First-principles data

- Ni3RuSi4 in R3: DFT-r2SCAN net magnetization 0.0 Bohr magnetons per atom
- rhombohedral Ti$_3$Ir$_3$Al$_2$ in R-3m, rhombohedral: DFT-r2SCAN maximum on-site magnetic moment 0.35 Bohr magnetons, net magnetization 0.16 T, abs(P(E$_F$)) 22 %, energy change from FM to the most stable non-FM ordering 7 meV per magnetic atom
- monoclinic ScRhO$_3$ in P2$_1$/c, monoclinic, (110) surface plane: DFT-r2SCAN (remark: may be polar) specific surface energy 2.1 J/m2
- tetragonal Cu$_7$Be in P4/mmm, tetragonal, (110) surface plane: DFT-r2SCAN specific surface energy 1.8 J/m2
- tetragonal YCu$_2$Ga$_2$ in P4/nmm, tetragonal: DFT-r2SCAN volume per atom 17 A^3/atom
- monoclinic AuSbTe in C2/c, monoclinic: r²SCAN+rVV10 elongation of the Wulff polyhedron 1.09, equilibrium morphology flatness 1.57, Wulff area ratio A$_{hkl}$/A$_{total}$ for the dominant form 45 %, ⟨γ⟩_Wulff 0.51 J/m2, ΔE$_f$ (5 nm particle) -0.001 eV/atom, equilibrium crystal shape (ECS) sphericity Ψ 0.88
- monoclinic Th$_2$S$_3$ in C2/m, monoclinic: r²SCAN+rVV10 bulk modulus B$_0$ 56 GPa
- cubic ScCo in Pm-3m, cubic: DFT-r2SCAN maximum on-site magnetic moment 1.19 Bohr magnetons, net magnetization 0.00 T, abs(P(E$_F$)) 0.00 %
- monoclinic AgIn$_3$As$_2$Te$_2$ in C2, monoclinic: r²SCAN+rVV10 bulk modulus B$_0$ 50 GPa
- monoclinic Fe$_3$CoGa in Cm, monoclinic: r²SCAN+rVV10 elastic shear modulus 82 GPa, elastic modulus 211 GPa
- orthorhombic Na$_2$W$_2$O$_7$ in Cmc2$_1$, orthorhombic: DFT-HSE06 net magnetization 0.0 Bohr magnetons per atom
- triclinic Zr$_{21}$Nb$_7$C$_{28}$N in P1, triclinic, non-spin-polarized: DFT-r2SCAN calculated electronic band gap 0.0 eV
- FeB-type MnB in Pnma: DFT-r2SCAN volume per atom 8 A^3/atom; vs experiment: volume 8.58 Å³/atom (diffraction)
- Zn8Ti7TcN16 in P1: DFT-r2SCAN (remark: the magnetic order is undecided) net magnetization 0.0 Bohr magnetons per atom
- tetragonal Sr$_4$LaSe$_5$ in I4/mmm, tetragonal: DFT-r2SCAN ΔE$_f$ -2.3 eV/atom
- monoclinic Zr$_9$C$_4$O$_2$ in C2/m, monoclinic, (10-3) surface plane: DFT-r2SCAN specific surface energy 1.7 J/m2
- Ta3Te2 in I4/mmm: vdW-DF3-opt2 net magnetization 0.0 Bohr magnetons per atom
- rhombohedral Zn$_8$Al$_{15}$RhO$_{32}$ in R-3m, rhombohedral: r²SCANh volume per atom 9 A^3/atom
- tetragonal Hf$_4$NbN$_4$ in I4/m, tetragonal, species: O2: DFT-r2SCAN energy release (−ΔE) on reactive uptake of O$_2$ 10.73 eV per molecule, first-step O$_2$ uptake by mass 1.9 %
- BiZr2O2 in I4/mmm: DFT-r2SCAN crystal density 8.63 g/cm3, ΔE vs. competing phases 67 meV/atom, atomization energy per atom 6.24 eV/atom, electronic density of states at the Fermi level N(E$_F$) 0.30 per eV per atom
- PbSb2O6-type CaSb$_2$O$_6$ in P-31m, trigonal: r²SCAN+rVV10 elastic shear modulus 59 GPa, elastic modulus 152 GPa
- tetragonal Sr$_{16}$Y$_7$ScTa$_8$O$_{48}$ in I4/m, tetragonal: DFT-r2SCAN calculated electronic band gap 4.3 eV
- hexagonal Zr$_3$O in P6$_3$22, hexagonal, (11-21) surface plane: DFT-r2SCAN ΔE_H* (r2SCAN) -1.31 eV
- tetragonal BiGa$_3$(NO$_2$)$_4$(NO$_3$)$_{16}$ in I-4, tetragonal: HSE06+D3 net magnetization 0.0 Bohr magnetons per atom